DFT results

Within PBEsol, the potassium sodium gallium telluride K2NaGa3Te6 (space group No. 12) is found to have a volume of 29 A^3/atom.
Within vdW-DF-cx, W substituting for Nb in VNb2TaC4 (space group P4/mmm) (1 in 8) (remark: doubtful: the cells may differ in a second way, such as a distortion that only some of them made, so their differences needn't come from the stated change) is found to have a DOS within ~0.4 eV of E_F of 0.446 states/eV per atom.
The As(N) defect (site 2 of 5) in AlN (aluminium nitride) (space group No. 160) (1 in 35) was studied in r²SCAN (remark: doubtful: two programs disagree under PBEsol), where its substitution energy equals 5.5 eV.
Within LDA, calcium metagermanate perovskite (space group No. 62) (remark: doubtful: it includes the strain energy of another functional's geometry) is found to have a ΔH_f of -2.7 eV/atom. Experimentally, CaGeO3 (P-1) has a formation enthalpy of -1280 kJ/mol (298 K, thermochemical tables).
Ag substituting for Cu in Ba2Cu2Cd2S5 (space group C2/m) (1 in 6) was studied in PET-OMat-S (machine-learned potential), where its substitution energy equals 0.1 eV.
Au substituting for Ir (site 2 of 3) in Y2FeIr4P3 (space group C222) (1 in 12) was studied in r²SCAN, where its lattice parameter a equals 5.713 Å, its unit cell dimension b equals 5.735 Å, its cell parameter along the c axis equals 9.927 Å, its average distance from the dopant site to its 4 nearest neighbors equals 2.580 Å and its ΔV_atom/V_atom equals 1.310 %.
An isolated sheet of CuAsO2 (space group No. 2) (3 layers) was studied in sX-LDA, where its calculated lowest direct band-gap energy E_dir equals 2.748 eV.
The Hf(V) defect in intermetallic Nb2V3Al (space group No. 166) (1 in 12) was studied in LDA (remark: doubtful: it includes the strain energy of another functional's geometry), where its substitution energy equals 0.8 eV.
The Sb(P) defect (next to 4 In) in GaIn5P4As2 (space group No. 115) (1 in 8) was studied in LDA, where its substitution energy equals 0.5 eV.
Within LDA, intermetallic NbCr(110) surface (space group No. 221) (6.5 Å film) is found to have a DOS within ~0.2 eV of E_F of 1.385 states/eV per atom, an electron spin polarization in an energy window around E_F of 3.11 % and a largest local magnetic moment (spin contribution) of 1.553 Bohr magnetons.
A (101) surface slab of intermetallic Mg2Y3Sc (about 14 Å thick ({301} on the underlying tetragonal axes), with In for the outermost Mg) was studied in PBEsol, where its calculated band-gap energy equals 0.0 eV.
Within HSE06, the Pt(Ir) defect in intermetallic IrNi2 (space group No. 139) (11.1% Pt) is found to have a DOS within ~0.4 eV of E_F of 0.904 states/eV per atom.
The C(B) defect in barium platinum boride BaPt4B4 (space group No. 87) (1 in 12) was studied in HLE17, where its DOS within ~0.4 eV of E_F equals 0.278 states/eV per atom.
The In(Sc) defect (site 2 of 2) in scandium gallium nitride Sc4GaN5 (space group No. 139) (1 in 20) was studied in HSE06, where its calculated maximum gap around the Fermi energy equals 1.418 eV and its calculated ε(lowest unoccupied) − ε(highest occupied) equals 1.418 eV.
Within PBEsol, AcHO2(100) surface (space group No. 11) (4.3 Å film) is found to have a surface energy σ of 0.5 J/m^2.
intermetallic Zr8Sn(110) surface (space group No. 139) (13.6 Å film) was studied in HISS, where its calculated band-gap energy equals 0.0 eV.